Simulation summary

Formula	Space group	Case	Method	Remark	Valence band maximum below the vacuum level [eV]	experiment
Cs₂As₃	Fddd, orthorhombic	(101) face	DFT (r2SCAN)	-	2.8	-
weberite-type Ag₂Te₂O₇	-	(100) face	DFT (r2SCAN)	-	5.2	-
CsGaSe2-mC16	C2/c	(010) surface	r2SCAN+rVV10	-	4.7	-
Mn2AlO6	Pbcn	(110) surface	DFT (r2SCAN)	-	7.5	-
Pd₂Y₂O₇	Fd3̄m, cubic	(110) face	r2SCAN+rVV10	-	3.8	-
ordered Cd₀.₅Zn₀.₅Te	I4̄2d, tetragonal	(110) face	DFT (r2SCAN)	-	5.5	-
Sc₂TeS₂	Immm, orthorhombic	(011) face	r2SCAN+rVV10	-	5.8	-
BiCsTe₂	P6₃/mmc, hexagonal	(101̄3) face	r2SCAN+rVV10	-	4.2	-
AlTaN2	P63/mmc	(10-11) surface	DFT (r2SCAN)	-	3.9	-
VCuTl₂Te₄	Fddd, orthorhombic	(001) face	r2SCAN+rVV10	-	5.0	-
PaDyO₄	Fd3̄m, cubic	(110) face	DFT (r2SCAN)	4f levels left out	5.3	-
CuLiO₂	P2₁/m, monoclinic	(100) face	r2SCAN+U+rVV10	-	6.5	-
BiTlCs₂O₃	P2₁3, cubic	(110) face	DFT (r2SCAN)	-	4.0	-
LiScTe2	Fd-3m	(100) surface	DFT (r2SCAN)	-	5.2	-
MnTe	P4/nmm	(001) surface	r2SCAN+rVV10	-	5.4	MnTe (P63mc): ionisation energy = 5 eV (film, UPS work function plus XPS valence-band maximum)
CuBiBr₄	P4₁22, tetragonal	(110) face	DFT (r2SCAN)	-	5.8	-